ordered Ta1.5Nb1.5W2Mo2 (space group Amm2), Amm2-ordered, unlike-pair fraction 33% by DFT (r2SCAN) => E_f -0.06 eV/atom
TeS2 (space group P-3m1) by rev-vdW-DF2 => Hill shear modulus 21.13 GPa, Hill Young's modulus E_H 52.04 GPa, ΔE (vs. P212121 phase) -119.8 meV per atom, Poisson's ratio ν_H in the Hill approximation 0.232
Na3SbO4 (space group P-43n) by MACE-MPA-0 (machine-learned potential) (remark: without LO-TO splitting) => ω_max(Γ) 716 cm⁻¹
MoMn2Al5 (space group I4/mmm) by DFT (PBEsol) => E_f -0.23 eV/atom
Hf3AuN (space group Pm-3m) by DFT (r2SCAN) => a-axis lattice constant 4.385 angstrom, theoretical density 14.70 g cm⁻³, average distance from each atom to its closest neighbor 2.374 angstrom, minimum distance from N to its nearest neighbors 2.193 angstrom, maximum first-shell N–neighbour separation r_max 2.193 angstrom
MoSeTe (space group P3m1), on the lattice of MnSeTe by hybrid DFT (HSE06) => calculated VBM–CBM gap 0.00 eV
In3GaAs2Sb2 (space group Pmm2), -1% uniaxial strain along [010] by DFT (PBEsol) => calculated VBM–CBM gap 0.00 eV
Cu2ZnGeS4 (space group Ama2), biaxial ε_∥ = -1.5%, (100) plane by DFT (r2SCAN) => atomic volume 18.6 Å³/atom
Fe5SnAl4 (space group P4/mmm) by DFT (PBEsol) => theoretical density 6.921 g cm⁻³, average distance from each atom to its closest neighbor 2.496 angstrom, a-axis lattice constant 2.909 angstrom, c lattice constant 14.35 angstrom, mean distance between the tin site and the 8 closest atoms 2.600 angstrom
TaFe2 (space group Fd-3m) by hybrid DFT (HSE06) => atomic volume 14.3 Å³/atom
Ba5As3 (space group P63/mcm) by DFT (PBEsol) => atomic volume 36.4 Å³/atom
HoSI (space group Pmmn) by DFT (PBEsol) => highest spin magnetic moment among all atomic sites 3.743 μB
Bi3MnFeSb3O14 (space group R-3m) by PET-OMat-S (machine-learned potential) (remark: not the ground state) => lowest zone-center optical phonon frequency (negative if imaginary) -60.26 cm⁻¹
CrRhNi2 (space group F222), +2.4% biaxial strain in the (001) plane, other dimensions held by DFT (PBEsol) (remark: doubtful: it relaxed to a cell whose proportions differ from the given one's by over 8%) => magnetic moment per atom 0.00 μ_B/atom
ordered Hf0.5Zr0.5GeO4 (space group C2/m) by DFT (PBEsol) => electron effective mass m* 0.35 m_0
ReNiSn (space group F-43m), lattice parameters set to MnNiSn values by DFT (PBEsol) => Θ_D (elastic) 281.8 K
Sr4Zr3O10 (space group I4/mmm), +3% strain along the [100] axis, no transverse cell relaxation by SCAN => electron effective mass m* 0.55 m_0
PtS2Cl6 (space group P-1), pressure: 4 GPa by r²SCAN+D3(BJ) => electron effective mass m* 0.66 m_0
VWIn (space group P3m1) by DFT (r2SCAN) => E_f 0.22 eV/atom
Zr2TiCrS8 (space group P-3m1) by PET-OMat-S (machine-learned potential) (remark: doubtful: it includes the strain energy of another functional's geometry) => E_f -1.19 eV/atom
Pb2SeTe (space group Pmn21) by evGW0@PBEsol => calculated VBM–CBM gap 0.84 eV [lab value: PbSe0.5Te0.5 (alloy, Fm-3m): band gap 0.3 eV (300 K, optical gap)]
ordered ZrNiSi0.75Ge0.25 (space group Pm) by DFT (r2SCAN) => atomic volume 15.0 Å³/atom
In4GaSb4As (space group I-4m2) by mBEEF => atomic volume 32.4 Å³/atom
Na2ThP2 (space group P-3m1) by MACE-MPA-0 (machine-learned potential) (remark: without LO-TO splitting) => ω_max(Γ) 238 cm⁻¹
HfTi2Ga4 (space group Immm) by hybrid DFT (HSE06) => B_0 125 GPa
In2AlP2As (space group I4/mmm) by DFT-LDA => electronic DOS in a window of about ±0.2 eV centered on the Fermi energy 0.490 states/eV per atom
NbW2Pt2Al4 (space group C222) by hybrid DFT (HSE06) => calculated VBM–CBM gap 0.00 eV
ScPS4 (space group P-1), biaxial ε_∥ = -2.25%, (001) plane by PET-OMAD-S+D3(BJ) (machine-learned potential) => atomic volume 19.3 Å³/atom
Co2NiGa (space group P4/mmm) by DFT (PBEsol) (remark: doubtful: the cell is unstable against strain in DFT) => B_0 207 GPa
CrMo3C2N2 (space group P-6m2) by MACE-MPA-0 (machine-learned potential) (remark: without LO-TO splitting) => ω_max(Γ) 655 cm⁻¹
NaB6C (space group Amm2) by rMGGAC (remark: doubtful) => harmonic average of the effective mass of holes over crystal directions 0.504 m_0
LaPbO2Br (space group I4mm) by PBEsol+D3 (remark: doubtful: it includes the strain energy of another functional's geometry) => E_f -2.37 eV/atom